First-principles data

rev-vdW-DF2 gives ReCl$_{6}$ [No. 148] (at 6 GPa) a near-Fermi-level density of states (DOS, window half-width ≈ 0.2 eV) of 0.617 states/eV per atom, an electron spin polarization in an energy window around E$_{F}$ of 28.88 % and a largest on-site spin moment of 0.583 μ_B.
DFT-PBE gives Sn$_{2}$PbBaO$_{6}$ [No. 123] (remark: doubtful) a m$_{h}$* (harmonic average over directions) of 1.504 mₑ.
PET-OMat-S (machine-learned potential) predicts that In5AlAs6 [Cm] (+1.5% uniaxial strain along [100]) has an average volume per atom of 28.8 Å³ per atom.
DFT (LDA) gives Ga$_{2}$Sr$_{3}$O$_{5}$Cl$_{2}$ [No. 139] a m$_{h}$* (harmonic average over directions) of 1.469 mₑ.
GW (G0W0 from PBEsol) predicts that ScGe$_{2}$SbS$_{5}$ [No. 156] has a computed band gap E$_{g}$ of 1.00 eV.
GLLB-SC predicts that SnZrCl$_{8}$ [No. 3] has a computed band gap E$_{g}$ of 4.55 eV.
In the lab, BN (hexagonal (layered), P63/mmc) shows a smallest direct gap of 6.42 eV (film, 300 K, photocurrent excitation spectroscopy). HSE06@PBE gives h-BN [No. 194] (-1.5% biaxial strain in the (0001) plane, other dimensions held) a computed direct band gap of 4.982 eV.
Experimentally, Ru (P63/mmc) has a bulk modulus of 320.8 GPa (298 K, isothermal). DFT (LDA) gives Ru [Fm-3m] a bulk modulus of 365 GPa.
PET-MAD-S 1.6 (machine-learned potential) predicts that TaHfBa$_{2}$O$_{6}$ [No. 123] (-3.6% uniaxial strain along [001], other dimensions held) has an energy difference ΔE with respect to the unstrained lattice of 22.79 meV atom⁻¹ and a σ$_{uniaxial}$ (tensile > 0) of -15.17 GPa.
MACE-MPA-0 (machine-learned potential) gives CuInO [No. 93] (remark: without LO-TO splitting) a highest phonon wavenumber at q = 0 (without LO–TO splitting) of 588 cm⁻¹.
MACE-MPA-0 (machine-learned potential) predicts that AlGa$_{3}$InSb$_{5}$ [No. 44] has a Debye temperature Θ$_{D}$ from the average sound velocity of 227.2 K.
PBE+D3(BJ) gives BeHgZn2Te4 [C2] (+2.4% biaxial strain in the (001) plane, other dimensions held) a CBM effective mass of 0.08 mₑ.
EAM (force field) predicts that WFe$_{7}$ [No. 229] has a polycrystalline shear modulus in the Voigt-Reuss-Hill approximation of 93.14 GPa, a Hill-averaged Young's modulus of 242.7 GPa, an elastic stiffness coefficient c$_{11}$ of 280.3 GPa, an elastic stiffness coefficient c$_{12}$ of 167.4 GPa, an elastic stiffness coefficient c$_{44}$ of 130.2 GPa and a Hill-averaged Poisson ratio of 0.303.
DFT-PBEsol predicts that antifluorite Li$_{2}$Te (at 1.5 GPa) has a CBM effective mass of 0.34 mₑ.
LAK gives In$_{2}$SbBi [No. 99] (at 1.5 GPa) an electronic density of states at the Fermi level N(E$_{F}$) of 0.268 states/eV per atom.
DFT-PBEsol gives PbGe3 [Cm] a computed band gap E$_{g}$ of 0.00 eV.